{"compound": "TiHg", "space_group": "P4/mmm", "method": "WC", "density of states within about 0.2 eV of the Fermi energy [states/eV per atom]": 1.089, "mean Fermi speed [10⁵ m/s]": 3.369, "spin polarization near E_F [%]": -18.05, "largest atomic spin magnetic moment [μB]": 0.557}
{"compound": "Fe2PtNi", "space_group": "I4/mmm", "system": "(100) surface, 7.3 Å film", "method": "r2SCAN+rVV10", "density of states within about 0.2 eV of the Fermi energy [states/eV per atom]": 0.827, "spin polarization near E_F [%]": -71.22, "largest atomic spin magnetic moment [μB]": 3.340}
{"compound": "InGaBSb3", "space_group": "Imm2", "method": "PBEsol", "density of states within about 0.2 eV of the Fermi energy [states/eV per atom]": 0.089, "arithmetic mean of the Voigt and Reuss shear moduli [GPa]": 28.57, "E_Hill [GPa]": 73.76, "ν_VRH": 0.291, "Vickers hardness (empirical model) [GPa]": 4.314, "longitudinal sound speed in the polycrystalline material [km/s]": 4.062}
{"compound": "Pt2Pd3Cu", "space_group": "P4/mmm", "system": "(1 1 0) surface plane, 5.8 Å film", "method": "r2SCAN", "density of states within about 0.2 eV of the Fermi energy [states/eV per atom]": 1.438}
{"compound": "B20 MnSi", "method": "r2SCAN", "density of states within about 0.2 eV of the Fermi energy [states/eV per atom]": 0.430, "spin polarization near E_F [%]": 6.83, "largest atomic spin magnetic moment [μB]": 2.146, "experiment": "ordered moment 0.4 μB (cubic B20, for Mn, 0 K)"}
{"compound": "SrPd2Al", "space_group": "Pmmn", "system": "(010) surface, 6.9 Å film", "method": "mBEEF", "remark": "doubtful", "density of states within about 0.2 eV of the Fermi energy [states/eV per atom]": 0.358}
{"compound": "InSn5", "space_group": "Cmmm", "system": "(0 1 0) surface plane, 7.2 Å film", "method": "LDA", "remark": "doubtful", "density of states within about 0.2 eV of the Fermi energy [states/eV per atom]": 0.763}
{"compound": "FeIr2Ni8", "space_group": "C2/m", "system": "(110) surface, 3.4 Å film", "method": "r2SCAN", "density of states within about 0.2 eV of the Fermi energy [states/eV per atom]": 1.077, "spin polarization near E_F [%]": -66.75, "largest atomic spin magnetic moment [μB]": 3.241}